DFT-PBEsol run on rhombohedral Li4Ag2InBi (space group R3m, rhombohedral) finished: calculated band-gap energy = 0.0 eV
DFT-r2SCAN run on orthorhombic TiMoN (1 0 0) surface (space group Imma, orthorhombic), 6.2 Å thin film finished: calculated band-gap energy = 0.0 eV
PW91 run on monoclinic InAlO3 (space group C2/m, monoclinic) finished: calculated band-gap energy = 1.7 eV
DFT-PBEsol run on orthorhombic RhIrO4 (space group Cmmm, orthorhombic) finished: calculated band-gap energy = 0.0 eV
DFT-HSE06 run on zinc-blende ScN (1 1 0) surface (space group F-43m, cubic), 6.8 Å thin film finished: calculated band-gap energy = 2.4 eV [expt.: bulk ScN (Fm-3m): band gap = 0.9 eV]
HSE03 run on hexagonal BN (space group P-6m2, hexagonal) (remark: doubtful: the step to a band edge, which was taken from another method's bands, may not hold here) finished: calculated band-gap energy = 5.4 eV [expt.: optical gap = 6.04 eV (deep-UV cryogenic micro-photoluminescence of the exciton)]
PBE0@PBE run on tetragonal MgSn3O4 (space group I4mm, tetragonal) finished: calculated band-gap energy = 2.6 eV
DFT-r2SCAN run on rock-salt HfC (1 1 0) surface (space group Fm-3m, cubic), 9.8 Å thin film finished: calculated band-gap energy = 0.0 eV
MS2 run on orthorhombic SnGeSi4 (1 0 0) surface (space group Imm2, orthorhombic), H-terminated 4.0 Å slab finished: calculated band-gap energy = 2.0 eV
DFT-PBE run on orthorhombic CoNiGeSi (1 1 0) surface (space group Pmm2, orthorhombic), 6.8 Å thin film finished: calculated band-gap energy = 0.0 eV
HSEsol run on trigonal CuSbPCl (space group P3m1, trigonal) finished: calculated band-gap energy = 1.0 eV
HSE06@PBE run on monoclinic InGaAlAs3 (space group Cm, monoclinic) finished: calculated band-gap energy = 1.3 eV
PBEsol+D3(BJ) run on 4H-SnS2 (space group P63mc) finished: calculated band-gap energy = 0.5 eV [expt.: band gap = 2.22 eV (4-layer polytype, optical absorption)]
DFT-PBEsol run on monoclinic TiNb2Al9 (space group C2/m, monoclinic) finished: calculated band-gap energy = 0.0 eV
DFT-PBE run on trigonal Si3Ge2Sn (11-20) surface (space group P3m1, trigonal), H-terminated 4.0 Å slab finished: calculated band-gap energy = 2.1 eV
PBE+D3 run on BiSbSeTe2 (space group C2/m), sheet, 2 layers finished: calculated band-gap energy = 0.5 eV
revPBE run on HgZnSe2 (space group P3m1), (11-20) surface, 6.2 Å film finished: calculated band-gap energy = 1.6 eV
vdW-DF-cx run on bronze-phase TiO2 finished: calculated band-gap energy = 2.8 eV [expt.: band gap = 3.0 eV (TiO2 (B), n-type)]
DFT-r2SCAN run on Ni3IrGe2Si2 (space group I4mm), (100) surface, 11.6 Å film finished: calculated band-gap energy = 0.0 eV
DFT-PBEsol run on tetragonal SnSi2 (space group I41/amd, tetragonal) finished: calculated band-gap energy = 0.0 eV
optB88-vdW run on ZrP2 (space group Pnma) finished: calculated band-gap energy = 0.0 eV
DFT-r2SCAN run on rhombohedral LaOF (space group R-3m) finished: calculated band-gap energy = 4.7 eV
AM05 run on ReMoO6, two-dimensional crystal finished: calculated band-gap energy = 0.0 eV
HSE06@PBE run on monoclinic InGaAlN3 (space group P21, monoclinic) finished: calculated band-gap energy = 2.9 eV
HSE06+D3(BJ) run on Bi2Sb2Se3STe2 (space group Pm), sheet, 1 layer finished: calculated band-gap energy = 1.5 eV
DFT-HSE06 run on rhombohedral Al5P3As2 (11-20) surface (space group R3m, rhombohedral), 7.9 Å thin film finished: calculated band-gap energy = 2.0 eV
PBE+D3(BJ) run on trigonal Al3AsSb2 (space group P3m1, trigonal) finished: calculated band-gap energy = 0.4 eV
mBJ run on orthorhombic Cs2NiPd2Se4 (space group Fmmm, orthorhombic) finished: calculated band-gap energy = 1.2 eV
DFT-PBE run on cubic K2WCl6 (space group Fm-3m, cubic) finished: calculated band-gap energy = 0.0 eV
DFT-HSE06 run on WMoTe3S, two-dimensional crystal finished: calculated band-gap energy = 1.6 eV
DFT-r2SCAN run on orthorhombic MgTiN2 (0 0 1) surface (space group Pnma, orthorhombic), 10.7 Å thin film finished: calculated band-gap energy = 1.5 eV
SCAN run on Na2HCl, (11-20)-oriented film, slab thickness ca. 7 Å, Miller indices {110} referred to the underlying cubic lattice finished: calculated band-gap energy = 3.9 eV